Calculated properties

r²SCAN run on cubic CuRh2O4 finished: density of electronic states g(E) within roughly 0.4 eV on either side of the Fermi level = 0.683 states/eV per atom, spin polarization ratio near the Fermi energy = -46.07 %, max. atomic spin moment m_s = 0.370 μ_B; vs expt.: CuRh2O4 (tetragonally distorted spinel, I41/amd): ordered moment = 0.56 μB (powder, for Cu, 4 K, neutron scattering)
HSE06 run on Sn3Te in P4/mmm finished: density of electronic states g(E) within roughly 0.4 eV on either side of the Fermi level = 0.371 states/eV per atom
LDA run on Au7Ag3Sn2 in P2/m, In substituting for Sn, 1 in 4 finished: density of electronic states g(E) within roughly 0.4 eV on either side of the Fermi level = 0.345 states/eV per atom
TASK run on Y2FePt3Si4 in C222 finished: density of electronic states g(E) within roughly 0.4 eV on either side of the Fermi level = 0.344 states/eV per atom
r2SCAN+SOC run on MgIrAgIn in F-43m, copper-for-silver substitution, sublattice concentration 1/8 finished: density of electronic states g(E) within roughly 0.4 eV on either side of the Fermi level = 0.392 states/eV per atom
PBEsol run on Hf2Mo2C3 in P-1, neutral carbon vacancy (next to 4 Hf and 2 Mo), 35-site supercell finished: density of electronic states g(E) within roughly 0.4 eV on either side of the Fermi level = 0.406 states/eV per atom
SCAN+rVV10 run on zirconium monosulfide in P4/nmm, lithium-for-zirconium substitution, 6.25% Li-doped finished: density of electronic states g(E) within roughly 0.4 eV on either side of the Fermi level = 0.508 states/eV per atom
revTPSS run on ZrCo5 in F-43m finished: density of electronic states g(E) within roughly 0.4 eV on either side of the Fermi level = 1.293 states/eV per atom, spin polarization ratio near the Fermi energy = -70.74 %, max. atomic spin moment m_s = 1.714 μ_B
WC run on Au2Bi3 in P63/mmc finished: density of electronic states g(E) within roughly 0.4 eV on either side of the Fermi level = 0.388 states/eV per atom
PBEsol run on Fe3Co2Ni7 in Amm2, neutral C interstitial, 24-atom cell finished: density of electronic states g(E) within roughly 0.4 eV on either side of the Fermi level = 0.808 states/eV per atom, spin polarization ratio near the Fermi energy = -47.85 %, net spin magnetisation per cell = 29.48 μ_B, max. atomic spin moment m_s = 2.830 μ_B
HSE06 run on Hf3AlN in Cmcm, tungsten-for-hafnium substitution (15-fold site), sublattice concentration 1/18 finished: density of electronic states g(E) within roughly 0.4 eV on either side of the Fermi level = 0.339 states/eV per atom
HSE06 run on Co2Ni6SiGe3 in Pm, neutral Si-on-Co antisite (next to 3 Ge, 8 Ni and 2 Si), 24-atom cell finished: density of electronic states g(E) within roughly 0.4 eV on either side of the Fermi level = 0.304 states/eV per atom
r²SCAN run on Ba4BiSe2 in I41/amd, iodine-for-selenium substitution, sublattice concentration 1/8 finished: density of electronic states g(E) within roughly 0.4 eV on either side of the Fermi level = 0.667 states/eV per atom
r²SCAN run on Sb3Te2 in R-3m, neutral Te vacancy, 65-atom cell finished: density of electronic states g(E) within roughly 0.4 eV on either side of the Fermi level = 0.461 states/eV per atom
HSE06 run on Zr4C3Si in P63/mmc, neutral carbon interstitial, 64-site supercell finished: density of electronic states g(E) within roughly 0.4 eV on either side of the Fermi level = 0.190 states/eV per atom
r2SCAN+SOC run on La6SnBi in P4/mmm, gallium-for-tin substitution, sublattice concentration 1/4 finished: density of electronic states g(E) within roughly 0.4 eV on either side of the Fermi level = 1.184 states/eV per atom
AM05 run on B8 aluminum arsenide finished: density of electronic states g(E) within roughly 0.4 eV on either side of the Fermi level = 0.223 states/eV per atom
PBEsol run on β1-Cu3Al in Fm-3m, zirconium-for-copper substitution (next to 8 Cu), sublattice concentration 1/24 finished: density of electronic states g(E) within roughly 0.4 eV on either side of the Fermi level = 0.387 states/eV per atom
HISS run on YRuGa5 in P4/mmm, neutral helium interstitial, 28-site supercell finished: density of electronic states g(E) within roughly 0.4 eV on either side of the Fermi level = 0.269 states/eV per atom
r²SCAN run on MgNiZn11 in P-1 finished: density of electronic states g(E) within roughly 0.4 eV on either side of the Fermi level = 0.301 states/eV per atom
HSE06+D3(BJ) run on 4Hb-tantalum diselenide, antimony-for-selenium substitution (site 2 of 2), sublattice concentration 1/32 (remark: doubtful: the cells may differ in a second way, such as a distortion that only some of them made, so their differences needn't come from the stated change) finished: density of electronic states g(E) within roughly 0.4 eV on either side of the Fermi level = 0.414 states/eV per atom
GFN1-xTB (tight binding) run on GeSi8C in R3m, phosphorus-for-silicon substitution (site 1 of 8), sublattice concentration 1/32 finished: density of electronic states g(E) within roughly 0.4 eV on either side of the Fermi level = 0.118 states/eV per atom
HSE06 run on MgSc4AgZn2 in R-3m, mercury-for-silver substitution, 25% Hg-doped finished: density of electronic states g(E) within roughly 0.4 eV on either side of the Fermi level = 0.561 states/eV per atom
HISS run on Y3Pd2Ga in P4/mmm, lanthanum-for-yttrium substitution (8-fold site), sublattice concentration 1/12 finished: density of electronic states g(E) within roughly 0.4 eV on either side of the Fermi level = 0.453 states/eV per atom
SOGGA run on NbO in Pm-3m finished: density of electronic states g(E) within roughly 0.4 eV on either side of the Fermi level = 0.392 states/eV per atom
r²SCAN run on Hf2Ti2CN3 in P4/mmm, boron-for-carbon substitution, sublattice concentration 1/4 finished: density of electronic states g(E) within roughly 0.4 eV on either side of the Fermi level = 0.343 states/eV per atom
r²SCAN run on LaCo2 in Fd-3m, aluminum-for-cobalt substitution, sublattice concentration 1/16 (remark: doubtful) finished: density of electronic states g(E) within roughly 0.4 eV on either side of the Fermi level = 0.808 states/eV per atom, spin polarization ratio near the Fermi energy = -38.32 %, net spin magnetisation per cell = 10.52 μ_B
WC run on Ti3Al3Si2C4 in P-3m1 finished: density of electronic states g(E) within roughly 0.4 eV on either side of the Fermi level = 0.282 states/eV per atom
r²SCAN run on Hf2GaC in R3m, tin-for-gallium substitution, sublattice concentration 1/7 finished: density of electronic states g(E) within roughly 0.4 eV on either side of the Fermi level = 0.304 states/eV per atom
r2SCAN+SOC run on titanium trialuminide in C2/m finished: density of electronic states g(E) within roughly 0.4 eV on either side of the Fermi level = 0.499 states/eV per atom
PBEsol run on MgZrPdAg in F-43m finished: density of electronic states g(E) within roughly 0.4 eV on either side of the Fermi level = 0.669 states/eV per atom
HSE06 run on Cu9Al4 in P-43m, neutral copper vacancy (site 4 of 6), 52-site supercell finished: density of electronic states g(E) within roughly 0.4 eV on either side of the Fermi level = 0.164 states/eV per atom